Calculated properties

## fcc Ni, -0.8% uniaxial strain along [001]
EAM (force field) results
mean atomic volume: 10.9 Å³ per atom
experimental value: unstrained Ni (Fm-3m): volume 10.94 Å³/atom (diffraction)

## HfZr2GeSe8 (R3m), at 4 GPa
PET-OMAD-S (machine-learned potential) results
mean atomic volume: 20.1 Å³ per atom

## AgAlO2 (R-3m)
DFT (PBEsol) results
mean atomic volume: 10.4 Å³ per atom
experimental value: AgAlO2 (P63/mmc): volume 11.09 Å³/atom (diffraction)

## TaNbO5 (Pm), at 3 GPa
DFT (PBE) results
mean atomic volume: 13.9 Å³ per atom

## IrRh2Al3 (C2/m)
DFT (PBEsol) results
mean atomic volume: 13.2 Å³ per atom

## Ga$_3$Al$_5$As$_8$ (P3m1), +1.2% biaxial strain in the (11-20) plane
GFN1-xTB (tight binding) results
mean atomic volume: 22.9 Å³ per atom

## InGaTe$_2$ (R3m)
DFT-LDA results
mean atomic volume: 31.6 Å³ per atom

## ScTaAs2I2 (Pm), at a pressure of 1 GPa
PET-MAD-S 1.6+D3(BJ) (machine-learned potential) results
mean atomic volume: 27.1 Å³ per atom

## BN (F-43m)
rev-vdW-DF2 results
mean atomic volume: 5.9 Å³ per atom
experimental value: volume 5.91 Å³/atom (diffraction)

## MnFeAs$_2$O$_7$ (C2)
PBE+U results
mean atomic volume: 13.0 Å³ per atom

## Ge$_5$Si (P3m1), +2.25% biaxial strain in the (11-20) plane
Tersoff (force field) results
mean atomic volume: 22.9 Å³ per atom

## GdNi$_2$Si$_2$ (I4/mmm)
DFT (PBEsol) results
mean atomic volume: 14.7 Å³ per atom

## NbVC (P3m1)
MACE-MPA-0 (machine-learned potential) results
mean atomic volume: 12.6 Å³ per atom

## normal spinel MgGa$_2$O$_4$
DFT (PBEsol) results
mean atomic volume: 10.5 Å³ per atom

## Nb$_2$S$_5$ (I4/mmm), at 2 GPa
DFT (PBEsol) results
mean atomic volume: 32.3 Å³ per atom

## MnPSe3 (R-3)
DFT-LDA results
mean atomic volume: 21.0 Å³ per atom

## Pb$_5$Ge$_3$O$_8$ (Cm), -3% biaxial strain in the (010) plane
rev-vdW-DF2 results
mean atomic volume: 16.9 Å³ per atom

## KPb2PCl2 (P-6m2), at 4 GPa
PBE+D3(BJ) results
mean atomic volume: 26.2 Å³ per atom

## ZrTiSi$_2$ (Pmmm), at 12 GPa
DFT (PBEsol) results
mean atomic volume: 14.6 Å³ per atom

## Mo3WS8 (Pmm2), -1.6% biaxial strain in the (010) plane
GFN1-xTB (tight binding) results
remark: doubtful: it relaxed to a cell whose proportions differ from the given one's by over 8%
mean atomic volume: 17.1 Å³ per atom

## 19H-SiC (P3m1)
DFT (r2SCAN) results
mean atomic volume: 10.3 Å³ per atom
experimental value: volume 10.34 Å³/atom (diffraction)

## Ta$_2$Cu (P4/mmm)
revPBE results
mean atomic volume: 18.3 Å³ per atom

## cubic perovskite SrZrO$_3$
DFT (r2SCAN) results
mean atomic volume: 14.3 Å³ per atom
experimental value: SrZrO3 (Pnma): volume 13.79 Å³/atom (diffraction)

## TiSnS3Te (P3m1), +1% biaxial strain in the (0001) plane
DFT-LDA results
mean atomic volume: 22.1 Å³ per atom